As4S4 (P21/c): theory against experiment

### Formation energy
| source | value | notes |
|---|---|---|
| HSE06+D3 | -0.107 eV/atom | calculated |
| lab | -146 kJ/mol, or -0.189 eV/atom | formation enthalpy, α, monoclinic, 298.15 K |
| lab | -33.533 kcal/mol, or -0.18177 eV/atom | formation enthalpy, realgar, 298 K |
| lab | -31.8 kJ/mol for AsS, or -0.165 eV/atom | formation enthalpy, α, realgar, 298.15 K |

### Density
| source | value | notes |
|---|---|---|
| HSE06+D3 | 3.84 g/cm³ | calculated |
| lab | 3.506 g/cm³ | α, monoclinic |

### Volume
| source | value | notes |
|---|---|---|
| HSE06+D3 | 23.12 Å³/atom | calculated |
| lab | 25.11 Å³/atom | diffraction |
| lab | 25.13 Å³/atom | 293 K, diffraction |
| lab | 25.09 Å³/atom | 293 K, diffraction |

### Band gap
| source | value | notes |
|---|---|---|
| HSE06+D3 | 2.36 eV | calculated |
| lab | 2.4 eV | α-realgar |
| lab | 2.5 eV | realgar |